PBE gives orthorhombic lithium lanthanum cadmium phosphide (LiLaCdP2) (Pmmm) (at 10 gigapascals) an average volume per atom of 18 Å3/atom.
PBEsol predicts that KScTi2O6 (I-42m) (at 3 GPa) has an average volume per atom of 11 Å3/atom.
PBEsol predicts that orthorhombic CdB4Si (Pmmm) has an average volume per atom of 10 Å3/atom.
PBEsol predicts that L12 Ni3Fe (Pm-3m) (+1.2% biaxial strain in the (001) plane) has an average volume per atom of 11 Å3/atom. In experiments on unstrained Ni3Fe (Pm-3m), the volume is 11.14 Å³/atom (diffraction).